compound, symmetry, case, theory, volume [Å³ per atom], experiment
Hg3S2Se, P63mc, +1% biaxial strain in the (0001) plane, DFT-PBEsol, 27.0, -
CaSn2Bi2, P63/mmc, -, DFT-HSE06, 37.9, -
C8H12N4, P-1, -1.2% uniaxial strain along [001], PET-OMat-S+D3(BJ) (machine-learned potential), 9.3, "unstrained C8H12N4 (P-1): volume 9.86 Å³/atom (183 K, diffraction)"
Sr4Bi2O, I4/mmm, -, vdW-DF-C09, 30.3, -